{"formula": "Y2BiO3Br3", "sg": "P21/m", "xc": "r2SCAN+rVV10", "net magnetic moment [μB/atom]": 0.00}
{"formula": "HgIBr", "sg": "Cmc21", "xc": "HSE06", "calculated least direct gap [eV]": 2.90, "measured": "HgIBr (alloy, Cmc21): band gap = 2.7 eV (approximate absorption edge from UV-vis diffuse reflectance)"}